DFT results

compound; symmetry; system; method; result; lab value
GaAl2Sb3; No. 119; -; r2SCAN+rVV10; magnetic moment per atom 0.0 μ_B/atom; -
MgCu3H; No. 221; -; r2SCAN meta-GGA; formation enthalpy 0.1 eV atom⁻¹; -
MgCoMo4O8; F-43m; -; r2SCAN meta-GGA; "modulus of rigidity 60 GPa; E 165 GPa"; -
BaSe3; P-421m; -; r2SCAN+rVV10; magnetic moment per atom 0.0 μ_B/atom; -
lead hexaboride; No. 221; -; r2SCAN meta-GGA; volume per atom 11 Å^3/atom; -
BeGeN2; No. 33; -; HSE06 hybrid DFT; calculated VBM–CBM gap 5.0 eV; BeGeN2 (Pmc21): band gap 4.9 eV (powder, diffuse reflectance)
baddeleyite-type titanium dioxide; -; -; DD-r2SCANH; calculated VBM–CBM gap 4.0 eV; TiO2 (phase not stated): band gap 3.2 eV (pure)
HfTa2Sb; No. 131; (112) face; r2SCAN+rVV10; work function Φ 3.8 eV; -